{"compound": "Zr9ScO20", "space_group": "P1", "method": "DFT-r2SCAN", "cell volume per atom [Å^3/atom]": 11.3}
{"compound": "Ba4InNbO8", "space_group": "Cmmm", "method": "DFT-r2SCAN", "cell volume per atom [Å^3/atom]": 16.6}
{"compound": "ditin trioxide (Sn2O3)", "space_group": "C2/m", "method": "r2SCAN+rVV10", "cell volume per atom [Å^3/atom]": 15.7}
{"compound": "CdMg3O4", "space_group": "Cmmm", "method": "DFT-r2SCAN", "cell volume per atom [Å^3/atom]": 10.3}
{"compound": "NiTm2As2", "space_group": "P63/mmc", "method": "DFT-r2SCAN", "cell volume per atom [Å^3/atom]": 19.7, "experiment": "volume = 19.85 Å³/atom (diffraction)"}
{"compound": "Tl2PaF7", "space_group": "C2/c", "method": "DFT-r2SCAN", "cell volume per atom [Å^3/atom]": 16.6}
{"compound": "Cu(C4H4N2)(SCN)", "space_group": "P21", "method": "r2SCAN+rVV10", "cell volume per atom [Å^3/atom]": 11.2, "experiment": "volume = 12.08 Å³/atom (293 K, diffraction)"}
{"compound": "GaNH3F3", "space_group": "Aem2", "method": "r2SCAN+rVV10", "cell volume per atom [Å^3/atom]": 8.8, "experiment": "volume = 9.14 Å³/atom (diffraction)"}
{"compound": "BaSr2F6", "space_group": "I4/mmm", "method": "DFT-r2SCAN", "cell volume per atom [Å^3/atom]": 17.4}
{"compound": "V2Ca3O3S4", "space_group": "P63", "method": "DFT-r2SCAN", "cell volume per atom [Å^3/atom]": 17.9}
{"compound": "sodium trichloromercurate (NaHgCl3)", "space_group": "Pnma", "method": "r2SCAN+rVV10", "cell volume per atom [Å^3/atom]": 25.9}
{"compound": "ScNa3Cl6", "space_group": "P21/c", "method": "DFT-r2SCAN", "cell volume per atom [Å^3/atom]": 23.5}
{"compound": "GaBa4SbO8", "space_group": "Cmmm", "method": "DFT-r2SCAN", "cell volume per atom [Å^3/atom]": 15.8}
{"compound": "MnGdGe2O7", "space_group": "Cmme", "method": "r2SCAN+U", "cell volume per atom [Å^3/atom]": 11.5}
{"compound": "diarsenic triselenide (As2Se3)", "space_group": "Pnma", "method": "r2SCAN+rVV10", "cell volume per atom [Å^3/atom]": 24.9, "experiment": "As2Se3 (P21/c): volume = 25.62 Å³/atom (diffraction)"}
{"compound": "TlBS2", "space_group": "R-3m", "method": "DFT-r2SCAN", "cell volume per atom [Å^3/atom]": 21.4, "experiment": "volume = 20.49 Å³/atom (diffraction)"}